DFT results

Task: estimate the DFT code (r2SCAN) result for SnSe grown at 200 °C (anion share 1) with Na at a doping level of 10^19 cm⁻³.
Answer: log10 of the holes per cm³ 19.08 and supersaturation -0.113 eV

Q: What does PBE give for the Si–Si(O) dimer terminated by H2P– (left) and –Br (right) at a strain of +1%?
A: The strain and crowding energy is 0.85 eV per dimer and the ionisation energy is 5.21 eV.

Task: estimate the DD-r2SCANH result for KCaP (P4/nmm).
Answer: excess of the least direct gap over the band gap by DD-r2SCANH 0.22 eV

Task: estimate the r²SCAN result for RbNaMoO4 (I-4).
Answer: volume 20.0 Å³ per atom

Task: estimate the r²SCAN result for tetragonal Mo2B (I4/mcm).
Answer: formation energy -0.33 eV per atom
Experimentally, it has a formation enthalpy of -106.8 kJ/mol (tetragonal).

Q: What does r²SCAN give for BaCuBi (P63/mmc)?
A: The density is 7.34 g/cm³, the energy above competing phases is 52 meV/atom, the cohesive energy is 3.41 eV/atom and the states at Fermi level is 0.03 per eV per atom.

Task: estimate the HSE (32% exact exchange) with Kumagai-Oba charge correction result for C-doped Al22Ga26N48 under +1% strain.
Answer: (+/−) depth 0.584 eV, correlation energy U 0.548 eV and optical ionisation energy 1.88 eV

Q: What does r2SCAN, against HSE06's band edges give for a thallium substitutional on lead (TlPb) in Pb3Ta2Nb2O13 (Pmma)?
A: The defect's donor level, below the conduction-band bottom is 2.49 eV, the defect's acceptor level, above the valence-band top is 1.12 eV and the defect's deepest level, from the nearer band edge is 1.12 eV.

Task: estimate the VASP (PBE) and PyCCE result for the negatively charged NV defect in cubic SiC with germanium in the cap position, a strain of (+1%, +1%, 0%) and isotopic abundances of 1.8% carbon-13 and 1.8% silicon-29.
Answer: nuclear memories per centre 0.364, Ramsey time T2* 2.81 µs and Hahn-echo time T2 1.81 ms

Q: What does PBE give for a (1 0 1)-oriented surface of CaSb2 (P21/m)?
A: The work function is 3.62 eV.

Task: estimate the r²SCAN result for tetragonal LaVO4.
Answer: calculated least direct gap 3.47 eV

Q: What does HSE06 give for CoAl3O6 (R-3)?
A: The calculated band gap is 4.85 eV.

Task: estimate the r2SCAN+rVV10 result for PdTlPbBi (Cmc21).
Answer: magnetic moment 0.00 μB per atom

Q: What does r2SCAN+U give for Sr8Mn8O21 (P2/m)?
A: The density is 5.41 g/cm³ and the energy above competing phases is 17 meV/atom.

Task: estimate the r²SCAN result for Pt2Tl2Ga (P-3m1).
Answer: volume 21.8 Å³ per atom

Task: estimate the r2SCAN+rVV10 result for a (0 0 1)-oriented surface of VS (Pmmn).
Answer: surface energy 1.31 J/m²

Task: estimate the PBE result for BaCo2Si2 (I4/mmm).
Answer: magnetic moment 0.00 μB per atom

Q: What does r2SCAN+rVV10 give for CsZn2AlS4 (Ima2)?
A: The density is 3.13 g/cm³, the energy above competing phases is 83 meV/atom and the cohesive energy is 3.71 eV/atom.

Task: estimate the HSE06 result for InSnAsO6 (P312).
Answer: calculated band gap 3.17 eV

Task: estimate the r2SCAN+rVV10 result for the (001) surface of CdBr (I4/mmm).
Answer: surface energy 0.15 J/m²

Q: What does r²SCAN give for Pd7Sb (Fm-3m)?
A: The calculated band gap is 0.00 eV.

Task: estimate the HSE (33% exact exchange) defect energies with PBEsol corrections in mass action result for GaSb grown at 400 °C (anion share 0.67) with Si at a doping level of 10^18.5 cm⁻³.
Answer: log10 of the holes per cm³ 18.40 and log10 of the compensating charge per cm³ 17.52

Q: What does Band-to-band tunnelling model with HSE06 gap and PBE momentum matrix elements give for 2H-BN (thickness 9 µm, doping 2e15 cm⁻³) (remark: an upper limit)?
A: The log10 of the tunnelling current at breakdown is -20 A/cm².

Task: estimate the HSE06 result for MgInIO6 (P42nm).
Answer: calculated least direct gap 2.96 eV

Q: What does PET-MAD, on a structure that it relaxed and DFT didn't give for a (1 1 0)-oriented surface of B2 ScRu (Pm-3m)?
A: The adsorption energy of N by a learned potential, which relaxed the structure is -1.91 eV.

Q: What does HSE (33% exact exchange) with charged-cell correction give for Ga2O3, doped with 10^15 cm⁻³ Mg, grown at 800 °C with anion share 1?
A: The acceptor level is 1.25 eV.

Task: estimate the vdW-DF3-opt2 result for Pb2Zn(BO3)2 (R-3).
Answer: formation energy -1.89 eV per atom

Q: What does r²SCAN give for NaCaErF6 (P3)?
A: The volume is 11.9 Å³ per atom.

Task: estimate the r2SCAN+rVV10 result for BaAlSi (P63/mmc).
Answer: formation energy -0.49 eV per atom

Task: estimate the PBE result for inverse perovskite Ba3PbO.
Answer: volume 33.6 Å³ per atom
Measurements on it find a volume of 32.54 Å³/atom (diffraction).

Task: estimate the DFT code (r2SCAN) result for strained MgO/MnO/MgO/Au(100) (ε = −1%).
Answer: work function 2.99 eV, ordering energy -40.6 meV, film's stress -1.10 N/m and work of separation 1.36 J/m²

Q: What does r²SCAN give for a (1 0 2)-oriented surface of LaThN2 (Pmmn)?
A: The work function is 1.81 eV.